{"formula": "tetragonal KLaMoO4", "sg": "P4/nmm", "xc": "DFT (PBEsol)", "formation energy per atom [eV atom⁻¹]": -2.42}
{"formula": "rock-salt magnesium sulfide", "sg": "Fm-3m", "case": "(001)-plane biaxial strain: -2%", "xc": "DFT (PBEsol)", "average volume per atom [Å³/atom]": 16.9, "lab value": "unstrained MgS (Fm-3m): volume 17.61 Å³/atom (diffraction)"}
{"formula": "monoclinic LuFe4B3O10", "sg": "Cm", "xc": "DFT (r2SCAN)", "net spin moment [μB per atom]": 0.00}
{"formula": "GeScGaTe4", "sg": "I-4m2", "xc": "PET-MAD-S 1.6 (machine-learned potential)", "formation energy per atom [eV atom⁻¹]": -0.51}
{"formula": "orthorhombic CuAl4", "sg": "Ccce", "xc": "DFT (PBEsol)", "lowest zone-centre optic mode frequency (negative when imaginary) [cm^-1]": 63.46}
{"formula": "orthorhombic SnCSi2O8", "sg": "Cmmm", "xc": "DFT (PBE)", "mass density [g cm⁻³]": 4.678, "average nearest-neighbor distance [Å]": 1.689, "unit-cell edge length a [Å]": 6.172, "cell length b [Å]": 6.698, "cell parameter along the c axis [Å]": 5.407, "average distance from the C site to its 6 nearest neighbors [Å]": 1.763}
{"formula": "monoclinic In4GaAlSb6", "sg": "Cm", "xc": "PET-MAD-S 1.6 (machine-learned potential)", "lowest zone-centre optic mode frequency (negative when imaginary) [cm^-1]": 38.32}
{"formula": "monoclinic GaAl2As2Sb", "sg": "Cm", "xc": "HSE06@PBE", "calculated VBM–CBM gap [eV]": 1.35}
{"formula": "tetragonal Ga2NSb", "sg": "P-4m2", "xc": "PBEsol+D3(BJ)", "remark": "doubtful", "DOS within ~0.2 eV of EF [states/eV per atom]": 0.338}
{"formula": "orthorhombic manganese dioxide", "sg": "Pnnm", "case": "+3% [001] uniaxial strain, lateral dimensions fixed", "xc": "DFT (PBEsol)", "average nearest-neighbor distance [Å]": 1.890, "minimum first-shell distance around O [Å]": 1.890, "largest O–ligand distance in the first coordination shell [Å]": 1.891}
{"formula": "fcc gold", "xc": "CHGNet 0.3.0 (machine-learned potential)", "average volume per atom [Å³/atom]": 18.1, "lab value": "volume 16.88 Å³/atom (293 K, diffraction)"}
{"formula": "trigonal V2GeSn", "sg": "P3m1", "xc": "DFT (PBE)", "average volume per atom [Å³/atom]": 19.6}
{"formula": "rhombohedral ZrGe2N4", "sg": "R3m", "case": "uniaxial strain ε = +1.5% along [0001]", "xc": "PET-OMAD-S+D3(BJ) (machine-learned potential)", "strain-induced change in total energy [meV per atom]": 1.778, "uniaxial normal stress (compression negative) [GPa]": 3.466}
{"formula": "hexagonal TaMoS4", "sg": "P-6m2", "case": "(0001)-plane biaxial strain: -3.6%", "xc": "optB88-vdW", "DOS within ~0.2 eV of EF [states/eV per atom]": 0.390}
{"formula": "Mo2SSe3", "case": "two-dimensional crystal, +2% in-plane uniaxial strain perpendicular to the shortest lattice vector", "xc": "DFT (PBEsol)", "remark": "doubtful", "electron affinity [eV]": 3.85}
{"formula": "RuCoNiSi6", "sg": "P3m1", "xc": "DFT-LDA", "remark": "doubtful: it includes the strain energy of another functional's geometry", "formation energy per atom [eV atom⁻¹]": -0.45}
{"formula": "orthorhombic AuCuIn", "sg": "Cmcm", "case": "(001)-plane biaxial strain: -1%", "xc": "PET-MAD-S 1.6 (machine-learned potential)", "strain-induced change in total energy [meV per atom]": 1.232, "mean in-plane stress σ∥ (positive = tensile) [GPa]": -1.157}
{"formula": "hcp cobalt", "sg": "P63/mmc", "case": "relaxed from hcp", "xc": "RPBE", "net spin moment [μB per atom]": 1.63, "lab value": "saturation moment per atom 1.7 μB (0 K)"}
{"formula": "NiPd", "sg": "R-3m", "xc": "EAM (force field)", "average volume per atom [Å³/atom]": 13.2}
{"formula": "alpha-zinc diphosphide", "sg": "P43212", "xc": "DFT (PBE)", "remark": "doubtful: it includes the strain energy of another functional's geometry", "formation energy per atom [eV atom⁻¹]": -0.29, "lab value": "formation enthalpy -101.7 kJ/mol (tetragonal, 298 K)"}
{"formula": "o-lithium manganese(III) oxide", "case": "(010)-plane biaxial strain: +1.5%", "xc": "hybrid DFT (HSE06)", "net spin moment [μB per atom]": 0.00}
{"formula": "orthorhombic WMoIrPt", "sg": "Pmm2", "case": "uniaxial strain ε = -2% along [001]", "xc": "SCAN", "DOS within ~0.2 eV of EF [states/eV per atom]": 0.427, "⟨vF⟩ [10⁵ m/s]": 6.077, "uniaxial normal stress (compression negative) [GPa]": -12.10}
{"formula": "orthorhombic CoNi2B3", "sg": "Amm2", "case": "+3% (001) biaxial strain, out-of-plane dimension fixed", "xc": "DFT (PBE)", "average nearest-neighbor distance [Å]": 1.962, "minimum first-shell distance around Co [Å]": 2.122, "largest Co–ligand distance in the first coordination shell [Å]": 2.225}
{"formula": "zinc-blende InAs", "sg": "F-43m", "case": "+4.5% shear strain between [001] and [110]", "xc": "DFT (PBEsol)", "strain-induced change in total energy [meV per atom]": 6.100, "σ_shear [GPa]": 1.573}
{"formula": "GeV4O7", "sg": "P63", "xc": "PBE+U", "largest on-site spin moment [Bohr magnetons]": 2.480}
{"formula": "cubic Cd4S3Se", "sg": "P-43m", "case": "uniaxial strain ε = +2% along [110]", "xc": "LDA+SOC", "harmonic average of the effective mass of holes over crystal directions [mₑ]": 0.172}
{"formula": "tetragonal zirconia", "case": "(001)-plane biaxial strain: +1.5%", "xc": "DFT (PBE)", "average high-frequency dielectric constant": 5.519, "static refractive index n(0) averaged over directions": 2.349, "birefringence (ne − no)": -0.194, "lab value": "ZrO2 (tetragonal, P42/nmc): refractive index 2.05 (film, visible region, approximate); unstrained ZrO2 (baddeleyite, P21/c): size of the birefringence 0.07 (single crystal, at 589 nm); unstrained ZrO2 (tetragonal, P42/nmc): electronic permittivity 4.9 (average over directions)"}
{"formula": "tetragonal GeSiO4", "sg": "I41md", "case": "uniaxial strain ε = +1% along [110]", "xc": "DFT (PBE)", "harmonic average of the effective mass of holes over crystal directions [mₑ]": 1.299}
{"formula": "orthorhombic In4AlP5", "sg": "Imm2", "case": "(100)-plane biaxial strain: -2.4%", "xc": "rVV10", "me* [mₑ]": 0.08}
{"formula": "tetragonal Rb5Cl4I", "sg": "P4/mmm", "xc": "DFT (PBEsol)", "remark": "doubtful: it includes the strain energy of another functional's geometry", "formation energy per atom [eV atom⁻¹]": -1.80}
{"formula": "rock-salt tin telluride", "xc": "DFT-LDA", "G_Hill [GPa]": 32.16, "polycrystalline Young's modulus (Hill) [GPa]": 79.98, "C11 [GPa]": 148.7, "C12 [GPa]": 3.60, "C44 [GPa]": 17.32, "Poisson's ratio (Hill)": 0.243, "lab value": "shear modulus 19.7 GPa (ultrasonic pulse echo), Young's modulus 51.2 GPa (ultrasonic pulse echo), C11 109.3 GPa (cubic, 293 K), C12 2.1 GPa (298 K), C44 9.7 GPa (rock salt, 293 K), Poisson's ratio 0.267 (isotropic average of measured elastic constants)"}
{"formula": "Si3N2O3", "sg": "Cmc21", "case": "on the lattice of Ge3N2O3", "xc": "DFT (PBEsol)", "remark": "doubtful", "harmonic average of the effective mass of holes over crystal directions [mₑ]": 1.579}